r2SCAN predicts that Au on the Zn site (5-fold site) in Sr<sub>2</sub>PtZn<sub>3</sub>Ga<sub>4</sub> (No. 21) (1 in every 9 substituted) has an a-axis length of 6.145 Å, a cell length b of 6.152 Å, a lattice parameter c of 10.65 Å, an average nearest-neighbor distance at the 5-coordinate dopant site of 2.636 Å and a volume change per atom of 0.496 %.
HSE06 predicts that a (11-20) slab of AuCu<sub>5</sub>Sn<sub>6</sub> (No. 148) (3.6 Å thick) has an average DOS within approximately ±0.2 eV of the Fermi level of 0.470 states/eV per atom.
HSE06 predicts that neutral interstitial Cu in RbCa<sub>2</sub>Cl<sub>5</sub> (No. 71) (calculated in a cell of 32 atoms) has a maximum host-atom displacement Δr<sub>max</sub> of 0.379 Å.
r2SCAN+SOC gives a (1 0 0) slab of Y<sub>6</sub>BS<sub>5</sub> (No. 12) (9.4 Å thick) a WF of 3.33 eV.
HSE06 predicts that bixbyite In<sub>2</sub>O<sub>3</sub> has a theoretical maximum bandgap in the neighbourhood of the Fermi energy of 2.590 eV and a theoretical occupied-unoccupied gap of 2.590 eV. As measured, In2O3 (Ia-3) has an optical gap of 3.7 eV (roughly, the onset of strong absorption, above a weak onset, at an unstated temperature).
PBEsol predicts that HfNbNiSi<sub>2</sub> (No. 12) has an average DOS within approximately ±0.4 eV of the Fermi level of 0.506 states/eV per atom.
rev-vdW-DF2 gives HfSnS<sub>2</sub>Te<sub>2</sub> (No. 8) an average DOS within approximately ±0.4 eV of the Fermi level of 0.331 states/eV per atom.
SOGGA predicts that Pt on the Pd site in PdAgZn<sub>2</sub> (No. 225) (1 in every 8 substituted) has an average DOS within approximately ±0.4 eV of the Fermi level of 0.314 states/eV per atom.
SG4 gives a (1 0 0) slab of BaCaCdAsBi (No. 36) (9.1 Å thick) an ionization energy of 3.53 eV.
vdW-DF-cx predicts that the (110) surface of Ta2WMn (P4/mmm) (11.0 Å film) has a WF of 4.84 eV.
PBEsol predicts that a (001) film of ZrTiSn (about 8 Å thick (on the ordered crystal's own axes), with Ga for the outermost Sn) has a ⟨d<sub>NN</sub>⟩ of 2.802 Å, a thickness between the outermost atoms of 4.750 Å and a minimum distance d<sub>min</sub> from a substitution site to any atom in the rest of the slab of 2.790 Å.
HSE06 gives BaSbAs<sub>2</sub> (No. 12) an average DOS within approximately ±0.4 eV of the Fermi level of 0.044 states/eV per atom.